1. CuLaMgP2 (space group P3m1, #156): PBEsol computed widest gap near the Fermi level 0.474 eV, computed gap between filled and empty levels 0.474 eV
2. Ru3Nb2 (space group I4/mmm, #139): PBEsol density of states within about 0.4 eV of the Fermi level 0.759 states/eV per atom
3. Al5Ni2 (space group C2/c, #15): PET-OMat-S (machine-learned potential) volume 14.5 Å³/atom
4. silver chloride (AgCl) (space group R3m, #160), bromine at the chlorine position (site 2 of 3), 1 out of 12: LDA computed widest gap near the Fermi level 0.921 eV, computed gap between filled and empty levels 0.921 eV; vs observed: undoped AgCl (Fm-3m): band gap = 3.0 eV